{"compound": "Ta₄AlC₃", "space_group": "#194", "method": "LAK", "lattice constant a [Å]": 3.141, "lattice constant c [Å]": 24.324, "lab value": "a = 3.112, c = 24.111 Å (293 K, diffraction)"}
{"compound": "CsB3O5", "space_group": "P212121", "method": "r2SCAN+D4", "lattice constant a [Å]": 6.190, "lattice constant b [Å]": 8.498, "lattice constant c [Å]": 9.171, "lab value": "a = 6.18, b = 8.48, c = 9.17 Å (diffraction, on the paper's own axes)"}
{"compound": "MnP-type NiSi", "space_group": "Pnma", "method": "rev-vdW-DF2", "isotropic shear modulus [GPa]": 82.3, "isotropic Young's modulus [GPa]": 212, "isotropic Poisson's ratio": 0.291, "elastic constant C11 [GPa]": 270, "elastic constant C12 [GPa]": 163, "elastic constant C13 [GPa]": 96.3, "lab value": "NiSi (Pnma): Young's modulus = 132 GPa (average for polycrystalline thin film)"}
{"compound": "Bi₁₂GeO₂₀", "space_group": "#197", "method": "r2SCAN+D3", "remark": "of the electrons alone, at long wavelengths", "refractive index": 2.40, "birefringence": 0.000, "lab value": "refractive index = 2.55"}